DFT results

| Compound | Symmetry | Case | Method | Remark | Result | expt. |
|---|---|---|---|---|---|---|
| NbN | - | (11-20) film, about 7 Å thick | optB86b-vdW | - | density of states within about 0.2 eV of the Fermi energy 0.550 states/eV per atom | - |
| delta-Ni2Al3(0001) surface | P-3m1 | d_slab = 9.8 Å | LDA | - | density of states within about 0.2 eV of the Fermi energy 0.255 states/eV per atom | - |
| trigonal Ti3CN2(10-10) surface | P-3m1 | d_slab = 7.8 Å | PBEsol | - | surface energy γ 3.37 J/m^2 | - |
| trigonal Hf2TiC3 | P-3m1 | - | PBEsol | - | density of states within about 0.4 eV of the Fermi energy 0.156 states/eV per atom | - |
| wurtzite magnesium telluride(11-20) surface | P6_3mc | d_slab = 6.8 Å | PBE0@PBE | - | electron affinity χ 2.52 eV | - |
| B2 TiRu(110) surface | - | d_slab = 10.9 Å | PBE | - | electron work function 4.47 eV | - |
| HfSnS2Se2 | - | 2D slab | RPBE | doubtful | electron work function 5.88 eV | - |
| CsRbPdBiAs | Amm2 | - | PBE | doubtful | hole effective mass mh* harmonically averaged over directions 1.033 mₑ | - |
| ScHf4N5 | I4/m | (001) surface, 6.8 Å film | MACE-MPA-0 (machine-learned potential) | - | surface energy γ 1.47 J/m^2 | - |
| hexagonal Ti2BSn | P6_3/mmc | neutral Ti vacancy (V_Ti), 32 atoms per supercell, pure elements as reference | PET-OMat-S (machine-learned potential) | - | defect formation enthalpy ΔHf 5.00 eV | - |
| triclinic ordered Si0.5Ge1.5N2O | P1 | - | PBEsol | - | polycrystalline shear wave velocity 4.016 km s⁻¹; elastic-constant Debye temperature TD 556.2 K | - |
| tetragonal VCo3N | P4/mmm | - | PBEsol | doubtful | maximum local spin moment 1.132 μB | - |
| hexagonal La2AgCuSi2(11-20) surface | P-6m2 | d_slab = 4.2 Å | PBEsol | - | VBM depth below vacuum 3.53 eV | - |
| WC-type tungsten mononitride(11-20) surface | - | d_slab = 5.7 Å | PBE | - | mean NN distance 2.110 Å; film thickness t from the outermost nuclear positions 4.143 Å; closest atom–atom distance 2.091 Å | - |
| tetragonal BaCu2As2 | I4/mmm | Pd incorporated on the Cu sublattice (Pd_Cu), 1 of 10 replaced | PBE | - | density of states within about 0.4 eV of the Fermi energy 0.422 states/eV per atom | - |
| NiAs-type NiBi | P63/mmc | (10-10) surface, 7.1 Å film | PBEsol | - | density of states within about 0.2 eV of the Fermi energy 0.926 states/eV per atom | - |
| orthorhombic ordered NbW0.5Mo0.5Se4 | Pmm2 | neutral Se vacancy (V_Se) (next to 2 Mo and 1 Nb), simulation box of 24 atoms | rev-vdW-DF2 | - | density of states within about 0.4 eV of the Fermi energy 0.498 states/eV per atom | - |
| nickel monosilicide | - | (001)-oriented film, thickness ≈ 9 Å | PBEsol | - | density of states within about 0.2 eV of the Fermi energy 0.331 states/eV per atom | - |
| tetragonal MgCuO2 | I4_1/amd | neutral H interstitial (H_i), 32 atoms per supercell, pure elements as reference | LDA | - | defect formation enthalpy ΔHf -0.30 eV | - |
| hexagonal ordered Cd0.5Zn0.5(11-20) surface | P-6m2 | d_slab = 7.3 Å | PBE | - | mean NN distance 2.759 Å; film thickness t from the outermost nuclear positions 6.525 Å; closest atom–atom distance 2.667 Å | - |
| tetragonal CsCdIBr2 | P4/mmm | - | MACE-MPA-0 (machine-learned potential) | - | Γ-point frequency of the computational cell's topmost phonon branch 153.9 1/cm | - |
| monoclinic Pb6S5Se | C2/m | - | PBE | doubtful | average electron effective mass 0.13 mₑ | - |
| hexagonal CaGa2 | P6_3/mmc | - | LDA | doubtful: it includes the strain energy of another functional's geometry | formation energy -0.62 eV per atom | formation enthalpy -116 kJ/mol (give or take 0.05, at 298 K, by liquid-gallium solution calorimetry) |
| orthorhombic PtCuSn2(010) surface | Pnnm | d_slab = 10.5 Å | LDA | - | electron work function 4.66 eV | - |
| wurtzite aluminum nitride | - | neutral N vacancy (V_N), supercell size: 36 atoms, chemical potential limit: Al-rich | r²SCAN+D3(BJ)-ATM | - | defect formation enthalpy ΔHf 3.52 eV | - |
| AlIn3S6 | R3 | Sn substituting for Al, 1 in 4 | PBE+D3 | doubtful: the moment doesn't fit the electron count, so bands are partly filled on this k-mesh | total magnetization of the cell 0.768 μB; maximum local spin moment 0.150 μB | - |
| tetragonal PtCuAl4 | I422 | neutral Cu vacancy (V_Cu), simulation box of 24 atoms | BLYP | - | density of states within about 0.4 eV of the Fermi energy 0.403 states/eV per atom | - |
| orthorhombic Cd3SeS2 | Cmc2_1 | - | r2SCAN | - | a 12.68 Å; lattice parameter b 7.315 Å; cell parameter along the c axis 6.875 Å; crystal density 5.003 g/cc; mean NN distance 2.566 Å; closest atom–atom distance 2.548 Å | - |
| monoclinic TaMoS4 | Pm | 2D slab, 2L | LDA | - | electron work function 6.23 eV | - |
| monoclinic Rh3Co2Al5(100) surface | C2/m | d_slab = 6.0 Å | r2SCAN | - | electron work function 4.55 eV | - |
| tetragonal PdNiGe(100) surface | P4/nmm | d_slab = 3.6 Å | r2SCAN | doubtful: it includes the strain energy of another functional's geometry | surface energy γ 1.58 J/m^2 | - |
| cubic Mn6MgInC2 | Fm-3m | - | PBEsol | doubtful | Hill Young's modulus EH 244.5 GPa; Poisson's ratio (Hill) 0.267; polycrystalline P-wave velocity 6.506 km s⁻¹ | - |